DFT results

Formula  Symmetry  System  Theory  Remark  Top optical phonon [cm⁻¹]  experimental value
scandium sulfide (Sc2S)  P-3m1, #164  +2.4% strain applied along the [1-100] axis  WC  without LO-TO splitting  345  -
intermetallic Mg2Y2LuIn  P-3m1, #164  +1.5% equibiaxial strain in (0001), other strain components zero  HSE06  without LO-TO splitting  240  -
intermetallic Pd8Ga  I4/mmm, #139  -  GFN1-xTB (tight binding)  without LO-TO splitting  173  -
AlBr2I  P-1, #2  at 6 gigapascals  PET-OMat-S+D3(BJ) (machine-learned potential)  without LO-TO splitting  438  -
NaCl-type indium arsenide  -  -3% strain applied along the [110] axis  HISS  without LO-TO splitting  120  unstrained InAs (zincblende, F-43m): highest zone-centre phonon = 217.4 cm⁻¹ (300 K, polarized micro-Raman)
silicon phosphide  C2/m, #12  +3% strain applied along the [010] axis  rVV10  without LO-TO splitting  520  unstrained SiP (Cmc21): highest zone-centre phonon = 554 cm⁻¹ (polarised Raman)
GeIn2S  R-3m, #166  -  HSE06  without LO-TO splitting  168  -
NOTa  C2/m, #12  -2.4% equibiaxial strain in (001), other strain components zero  r2SCAN  without LO-TO splitting  1036  unstrained NOTa (P21/c): highest zone-centre phonon = 835 cm⁻¹ (powder, Raman at ambient conditions)
AlB5N6  R3, #146  -  r2SCAN  without LO-TO splitting  1076  -
HZO  I41/a, #88  -  r2SCAN  without LO-TO splitting  712  -
sodium bismuth telluride (NaBiTe2)  R3m, #160  -  PET-MAD-S 1.6 (machine-learned potential)  without LO-TO splitting  140  -
palladium diselenide  P21/c, #14  -  rVV10  without LO-TO splitting  230  PdSe2 (orthorhombic puckered pentagonal layered, Pbca): highest zone-centre phonon = 271.5 cm⁻¹ (300 K, Raman)